Q: What does r2SCAN+rVV10 give for CsCl-type CoSi ((001)-plane biaxial strain: -4.5%)?
A: The magnetic moment per atom is 0.30 μB/atom.

Q: What does MS-B86bl give for Mn2Ir2Co2GaSi (space group P-4m2)?
A: The magnetic moment per atom is 1.13 μB/atom.

Task: estimate the HSE06 result for double perovskite La$_{2}$FeCoO$_{6}$ (space group R-3, No. 148) (uniaxially strained by -2.25% along [0001]).
Answer: magnetic moment per atom 0.50 μB/atom

Task: estimate the rVV10 result for HfZrTi$_{2}$V$_{2}$Ru$_{2}$ (space group P-4m2, No. 115) (remark: not the ground state).
Answer: magnetic moment per atom 0.51 μB/atom

Q: What does PBEsol+SOC give for Mn$_{7}$Cr (space group I4/mmm, No. 139) (remark: doubtful)?
A: The magnetic moment per atom is 1.04 μB/atom.

Q: What does HSE06 give for Tm2PdPtBi2 (space group P-4m2)?
A: The magnetic moment per atom is 0.67 μB/atom.

Q: What does BEEF-vdW give for H4MnRb2 (space group I4/mmm) (on the lattice of Rb2MgH4)?
A: The magnetic moment per atom is 0.71 μB/atom.

Q: What does r2SCAN-L give for Co$_{2}$Ge (space group P-62m, No. 189)?
A: The magnetic moment per atom is 0.72 μB/atom.

Task: estimate the HSEsol result for Co2Pd2Cu3 (space group Imm2) (-1% uniaxial strain along [100]).
Answer: magnetic moment per atom 0.71 μB/atom

Q: What does r²SCAN give for CaCoNiGe$_{2}$ (space group I-4m2, No. 119) (ε$_{biax}$ = -3% in the (001) plane, all other strains zero)?
A: The magnetic moment per atom is 0.19 μB/atom.

Q: What does SOGGA11 give for FeCoCd (space group P3m1, No. 156) (at the lattice parameters of FeCoIn)?
A: The magnetic moment per atom is 1.23 μB/atom.

Q: What does WC give for B2 FeCo?
A: The magnetic moment per atom is 2.25 μB/atom.
As measured, it has a net moment of 2.42 μB/atom (at room temperature, by vibrating sample magnetometry, on an annealed powder).

Q: What does LDA give for Ni$_{5}$Mn$_{3}$ (space group I4/mmm, No. 139)?
A: The magnetic moment per atom is 1.57 μB/atom.

Task: estimate the PBEsol result for NiWO$_{4}$ (space group P2/c, No. 13) ((010)-plane biaxial strain: -1%).
Answer: magnetic moment per atom 0.33 μB/atom

Q: What does HSE06 give for VBPO (space group P4/nmm, No. 129)?
A: The magnetic moment per atom is 0.63 μB/atom.

Q: What does r²SCAN give for MnTcF$_{6}$ (space group Fm-3m, No. 225) (alternating spin-up and spin-down (001) planes)?
A: The magnetic moment per atom is 0.00 μB/atom.

Q: What does LDA give for tetragonal CeCu2Sn2 (space group I4/mmm, #139)?
A: The magnetic moment per atom is 0.14 μB/atom.

Q: What does BLYP give for gamma-MnS (space group P6$_{3}$mc, No. 186) (up-down-up-down spin configuration)?
A: The magnetic moment per atom is 0.00 μB/atom.

Task: estimate the PBEsol result for Ti$_{3}$In$_{2}$ (space group R-3m, No. 166).
Answer: magnetic moment per atom 0.25 μB/atom

Task: estimate the PBEsol result for hexagonal CsNiF3 (space group P63/mmc) (spins alternating (0001) planes).
Answer: magnetic moment per atom 0.00 μB/atom
In the lab, CsNiF3 (phase not stated) shows a saturation moment per atom of 0.12 μB (4.2 K, not the form ordering near 2.7 K).

Q: What does rMS-RPBEl give for V$_{2}$SnS$_{4}$Se$_{2}$ (space group P3m1, No. 156)?
A: The magnetic moment per atom is 0.18 μB/atom.

Q: What does r2SCAN+SOC give for fluorite-type NpH$_{2}$ (remark: not the ground state)?
A: The magnetic moment per atom is 1.13 μB/atom.

Task: estimate the HSE12 result for CoNi (space group Pmma, No. 51) (at 10 GPa).
Answer: magnetic moment per atom 1.32 μB/atom
In the lab, Co0.5Ni0.5 (alloy, fcc, Fm-3m) at ambient pressure shows a saturation moment per atom of 1.173 μB (298 K).

Q: What does r²SCAN give for CrFeB2 (space group Cmcm)?
A: The magnetic moment per atom is 0.64 μB/atom.